{"formula": "orthorhombic Mo2C(101) on tetragonal WSi2(101)", "xc": "r2SCAN+rVV10", "work of separation [J/m²]": 3.70, "shortest distance across [Å]": 1.95, "contact potential [eV]": -0.763}
{"formula": "BiBrTe/ZrS3 vdW heterojunction", "xc": "r2SCAN+rVV10 with HSE06 band edges", "remark": "this method failed a lab check: barrier for holes", "hole barrier from the lower sheet into the upper [eV]": -0.695}
{"formula": "t-HfO2(001) deposited on cubic CaTe(100)", "xc": "r2SCAN+rVV10 with HSE06 band edges", "valence offset (film less substrate) [eV]": -3.97, "conduction offset (film less substrate) [eV]": 0.307}
{"formula": "H-phase Ti2AlN(0001) on hexagonal MoS2(0001)", "xc": "r2SCAN+rVV10", "remark": "this method failed a lab check: work of separation", "work of separation [J/m²]": 2.05}
{"formula": "hexagonal MoSe2(0001) on trigonal La2O3(0001)", "xc": "r2SCAN+rVV10", "work of separation [J/m²]": 0.363, "shortest distance across [Å]": 3.16, "interface dipole [eV]": 0.0504}
{"formula": "pentatitanium trisilicide", "sg": "P63/mcm", "xc": "r2SCAN meta-GGA", "density [g/cm³]": 4.38, "energy above competing phases [meV/atom]": -37, "cohesive energy [eV/atom]": 5.48, "states at Fermi level [per eV per atom]": 0.49, "experimental value": "density 4.32 g/cm³ (hexagonal, theoretical density)"}
{"formula": "ditellurium pentoxide", "sg": "P21", "xc": "r2SCAN meta-GGA", "volume [Å³/atom]": 14.2, "experimental value": "volume 13.85 Å³/atom (diffraction)"}
{"formula": "orthorhombic Ir2Si(010) on γ-Sr2GeSe4(010), fit 2", "xc": "r2SCAN+rVV10", "remark": "this method failed a lab check: work of separation", "work of separation [J/m²]": 1.00}